1. In3PSb2 (Imm2), (010) surface, 13.4 Å film: DFT-PBEsol calculated bandgap energy 0.4 eV
2. S (P3121): PBE+D4 calculated bandgap energy 1.6 eV; vs experimental value: S (Fddd): band gap 2.5 eV
3. Sn2GeSTe2 (P3m1): DFT-HSE06 calculated bandgap energy 0.3 eV
4. SnZnCu2Se2S2 (P1): MS2 calculated bandgap energy 0.2 eV
5. BiSbSeTe2 (C2/m), nanosheet, 2 layers: HSE06@PBE calculated bandgap energy 0.8 eV
6. MgSiP2 (Pna21), (010) surface, 12.1 Å film: DFT-PBE calculated bandgap energy 1.7 eV; vs experimental value: bulk MgSiP2 (I-42d): band gap 2.2 eV
7. YGaSe3 (P3m1): HSE06@PBE calculated bandgap energy 1.1 eV
8. SnSi3O8 (Cmmm): HSE06@PBE calculated bandgap energy 5.4 eV
9. WCu2P2Cl2 (Fmm2), nanosheet, 1 layer: PBE+D3(BJ) calculated bandgap energy 0.8 eV
10. zinc-blende AlP (F-43m), (110) surface, 17.5 Å film: WC calculated bandgap energy 1.0 eV; vs experimental value: bulk AlP (F-43m): band gap 2.45 eV (300 K, indirect absorption edge)
11. TaSSe (P63mc): DFT (LDA) calculated bandgap energy 0.0 eV; vs experimental value: TaSSe (1T, P-3m1): band gap 0 eV (a metal, no gap)
12. Zn2PdTi (P4/mmm): DFT-PBEsol calculated bandgap energy 0.0 eV
13. Cu2O (Pn-3m), (111) surface, 12.2 Å film: HSEsol calculated bandgap energy 1.8 eV; vs experimental value: bulk Cu2O (Pn-3m): band gap 2.1 eV (direct)
14. CdCl2 (R-3m), nanosheet, 1 layer: PBE+D3(BJ) calculated bandgap energy 4.0 eV; vs experimental value: bulk CdCl2 (R-3m): band gap 6.4 eV (single crystal, near-normal-incidence reflectance)
15. theta-Al2O3 (C2/m), (100) surface, 5.8 Å film: HSE06@PBE calculated bandgap energy 5.9 eV; vs experimental value: bulk Al2O3 (θ, C2/m): band gap 7.4 eV
16. Al2GeSiO7(010) surface (Cm), 7.8 Å film: DFT-r2SCAN calculated bandgap energy 3.6 eV